Calculated properties

monoclinic Ge₄Si₃C₃ (Cm, No. 8), substitutional Al impurity at the Ge site (site 3 of 4), on 1 of 12 sublattice sites | PBEsol | lattice constant a: 5.804 Å | lattice constant b: 3.351 Å | lattice constant c: 15.25 Å | mean distance from the doped site to its 4 nearest neighbours: 2.067 Å | change in volume per atom: 0.099 %
rhombohedral Zn₅CdS₂Se₄ (R3, No. 146) | PBEsol | hole mass (harmonic mean over directions): 0.287 m_e | energy of mixing from Cd3SSe2 and Zn3SSe2 in the R3 structure: 13.5 meV/atom
bcc chromium, (111) face, d_slab = 6.5 Å | PBEsol | density of states within about 0.2 eV of the Fermi level: 1.275 states/eV per atom
V₂CP MAX phase | PBEsol | volume: 10.8 Å³ per atom
6H-ZnS (P63mc) | revPBE+D3 | volume: 19.6 Å³ per atom [experiment: ZnS (8-layer polytype, P63mc): volume = 19.71 Å³/atom (diffraction)]
Al2O3 (R3m), neutral O vacancy (site 1 of 3), 35-atom cell, O-rich | r²SCAN | formation energy: 6.18 eV
tetragonal TaTiRu₂ (P4/mmm, No. 123) | PBEsol | density of states within about 0.2 eV of the Fermi level: 0.775 states/eV per atom | mean Fermi velocity: 3.147 10⁵ m/s
Sc2O3 (R-3c), (0001) surface, 7.2 Å film | r²SCAN | ionization potential: 8.75 eV
In3GaTe4 (Pm), sheet, 2 layers | r2SCAN+D3(BJ) | calculated smallest direct gap: 1.251 eV
monoclinic HfTiAs₂Br₂ (Pm, No. 6), sheet, N = 2 layers | PBE+D3(BJ) | cleavage energy: 0.46 J/m²
tetragonal Fe₂AsI (P4mm, No. 99), substitutional Sn impurity at the As site, 25% Sn doping | rev-vdW-DF2 | density of states within about 0.4 eV of the Fermi level: 0.709 states/eV per atom | spin polarisation near the Fermi level: -7.08 % | net spin moment of the cell: 18.28 μB | largest spin moment on one atom: 2.275 μB
CuPt-ordered Ga₂PAs (R3m, No. 160), neutral Ga vacancy (next to 1 As and 3 P), 28-atom supercell, referenced to the pure elements | PBEsol | formation energy: 3.96 eV